Calculated properties

Sn2Ag3 (Cmce, no. 64); r2SCAN+rVV10; E_form: 0.13 eV per atom
pyrite-type MgTe2 (Pa-3); HSE06 hybrid DFT; E_form: -0.72 eV per atom
BiAg7K24F48 (P-1, no. 2); r2SCAN meta-GGA; E_form: -2.41 eV per atom
Na4OI2 (I4/mmm); r2SCAN meta-GGA; E_form: -1.47 eV per atom
Ti24Zn11CdO60 (Imm2, no. 44); r2SCAN meta-GGA; E_form: -2.79 eV per atom
strontium plumbate (SrPbO3) (P-1, no. 2); r2SCAN meta-GGA; E_form: -1.82 eV per atom [expt.: SrPbO3 (Pnma): formation enthalpy = -949.4 kJ/mol, or -1.968 eV/atom (powder, 298.15 K, isoperibol solution calorimetry in 6M HCl)]
PbGeTeO6 (P312, no. 149); r2SCAN+rVV10; E_form: -1.50 eV per atom
AgIr4B3 (Pmmm, no. 47); r2SCAN meta-GGA; E_form: -0.20 eV per atom
Ti2PbBaO6 (Amm2, no. 38); r2SCAN meta-GGA; E_form: -2.97 eV per atom
CdAu4Pd7 (P-1, no. 2); r2SCAN meta-GGA; E_form: -0.18 eV per atom
Hf15HgC8N8 (P1); r2SCAN meta-GGA; E_form: -1.34 eV per atom
MgAgF3 (Pnma, no. 62); r2SCAN+rVV10; E_form: -2.82 eV per atom
GaTa2Si (P63/mmc, no. 194), spin-restricted; r2SCAN meta-GGA; E_form: -0.06 eV per atom
Td-NbIrTe4 (Pmn21); r2SCAN+rVV10; E_form: -0.47 eV per atom
MoTiN2 (P63/mmc, no. 194); r2SCAN meta-GGA; E_form: -1.05 eV per atom
Ba3NiO4 (R-3c); HSEsol; E_form: -2.35 eV per atom
IrFe7 (Im-3m, no. 229); r2SCAN meta-GGA; E_form: -0.10 eV per atom
NiTa4B (P4/mcc, no. 124); r2SCAN meta-GGA; E_form: -0.41 eV per atom
HfSc5N5 (C2/m, no. 12); r2SCAN meta-GGA; E_form: -1.97 eV per atom
Pd2CaGe2 (I4/mmm, no. 139); r2SCAN meta-GGA; E_form: -0.73 eV per atom
Be3Ni (I4/mmm, no. 139); r2SCAN meta-GGA; E_form: -0.29 eV per atom
AlMoGe (P3212, no. 153); r2SCAN meta-GGA; E_form: -0.27 eV per atom
Cu2ZnSiTe4 (I-4); r2SCAN meta-GGA; E_form: -0.23 eV per atom
BiLaO4 (C2/c, no. 15); HSE06 hybrid DFT; E_form: -1.97 eV per atom
hafnium diphosphide (HfP2) (Pnma, no. 62); r2SCAN meta-GGA; E_form: -1.02 eV per atom
MgZr5In3 (P63/mcm); r2SCAN meta-GGA; E_form: -0.34 eV per atom
ZrNb2C2 (Immm); r2SCAN meta-GGA; E_form: -0.74 eV per atom
CuSrBaSi (R3m, no. 160); r2SCAN meta-GGA; E_form: -0.33 eV per atom
NiLa2Si2 (C2/m, no. 12), spin-restricted; r2SCAN meta-GGA; E_form: -0.76 eV per atom
Al3Ir2 (I4/mmm, no. 139); r2SCAN meta-GGA; E_form: -0.84 eV per atom
Y4Al3Si (Imm2); r2SCAN meta-GGA; E_form: -0.60 eV per atom
ThScRh8B8 (P-4m2); r2SCAN meta-GGA; E_form: -0.60 eV per atom